- HfTi2ZrN4 (space group P3m1, trigonal), on the lattice of HfTi2MoN4: DFT (LDA) DOS near EF (about ±0.2 eV) 0.336 states/eV per atom
- ReVB2 (space group Amm2, orthorhombic): RPA@r²SCAN E_form -0.6 eV/atom
- Ca2Ta2O7 (space group Fd-3m): DFT-r2SCAN (remark: doubtful: two programs disagree under PBEsol) static dielectric constant κ 61; vs experiment: Ca2Ta2O7 (monoclinic weberite polytype): static permittivity 22.6 (ceramic, microwave frequency, corrected for porosity)
- Nb2Ni3Co (space group R-3m, rhombohedral), at 10 GPa: DFT-HSE06 DOS near EF (about ±0.2 eV) 1.000 states/eV per atom
- Cs2MgC2O6 (space group R-3m): optB88-vdW (remark: doubtful: it relaxed to a cell whose proportions differ from the given one's by over 8%) hole conductivity effective mass (directional harmonic mean) 1.971 m_e
- RuPt2 (space group P-3m1): PET-OMAD-S (machine-learned potential) bulk modulus 283 GPa
- LaLuS3 (space group Cmcm, orthorhombic): mTASK effective mass of electrons 0.53 m_e
- CaZn3Se3Te (space group R3m): DFT-r2SCAN lowest optical phonon frequency at Γ (imaginary shown as negative) 15.67 1/cm
- CuPbAsO4 (space group P-1), -1.5% biaxial strain in the (001) plane: DFT-r2SCAN longest As bond length in the first coordination shell 1.710 Å, strain perpendicular to the (001) plane 1.403 %
- Ti4C3N (space group P4/mmm): PET-MAD-S 1.6 (machine-learned potential) Voigt–Reuss–Hill shear modulus 179.2 GPa, aggregate Young's modulus Y (VRH) 435.0 GPa, elastic modulus C11 480.4 GPa, elastic modulus C12 161.7 GPa, elastic modulus C13 117.4 GPa, elastic modulus C33 526.5 GPa
- Mg3Zn2O5 (space group I4/mmm), +1.8% shear strain between [001] and [100]: HSE06+BSE BSE refractive index at 589 nm 1.924
- CdHg3Zn4Se8 (space group P3m1): DFT-PBEsol Voigt–Reuss–Hill shear modulus 19.20 GPa, aggregate Young's modulus Y (VRH) 51.72 GPa, elastic modulus C11 79.75 GPa, elastic modulus C12 44.27 GPa, elastic modulus C13 39.63 GPa, elastic modulus C33 102.0 GPa
- Mg2CoSn (space group P63/mmc, hexagonal): DFT-PBEsol (remark: without LO-TO splitting) ω_max(Γ) 289 1/cm
- CaCu4Zn2 (space group I4/mmm): DFT-PBEsol DOS near EF (about ±0.2 eV) 0.351 states/eV per atom, Voigt–Reuss–Hill shear modulus 36.42 GPa, aggregate Young's modulus Y (VRH) 97.31 GPa, elastic modulus C11 146.2 GPa, elastic modulus C12 89.67 GPa, elastic modulus C13 58.15 GPa
- skippenite (Bi2Se2Te), at 3 GPa: BLYP+D3(BJ) V/N 29 Å^3/atom; vs experiment: Bi2Se2Te (R-3m) at ambient pressure: volume 29.43 Å³/atom (diffraction)
- KLi2SbSe3S (space group Cm, monoclinic): DFT-PBEsol (remark: doubtful) average electronic part of the relative permittivity 5.521, static refractive index n(0) averaged over directions 2.350
- GeSn4C (space group Cm): DFT-PBEsol (remark: without LO-TO splitting) ω_max(Γ) 590 1/cm
- Ga5AlP2As4 (space group R3), +2.4% uniaxial strain along [1-100]: DFT-HSE06 a-axis lattice constant 6.962 Å, length of lattice vector c 19.48 Å, mass density 4.562 g/cc, average nearest-neighbor distance 2.413 Å, minimum first-shell distance around P 2.388 Å, longest P bond length in the first coordination shell 2.414 Å
- Ni2AgSn (space group P63/mmc), on the lattice of Ni2InSn: BEEF-vdW DOS near EF (about ±0.2 eV) 0.677 states/eV per atom
- NbMnTe4 (space group P2/m, monoclinic), on the lattice of IrMnTe4: r²SCAN+rVV10 magnetization M 0.7 Bohr magnetons per atom
- CO2 (space group Pnma), at 3 GPa: HSE06+D3 V/N 12 Å^3/atom; vs experiment: CO2 (Pa-3) at ambient pressure: volume 14.82 Å³/atom (150 K, diffraction)
- HfSi2C3 (space group Imm2): SevenNet-0 (machine-learned potential) bulk modulus 200 GPa
- ordered MgGe0.5Sn0.5 (space group I4/mmm, tetragonal): DFT-HSE06 calculated band gap 0.0 eV
- Ti2ZnGe3 (space group Amm2, orthorhombic): DFT-r2SCAN E_form -0.4 eV/atom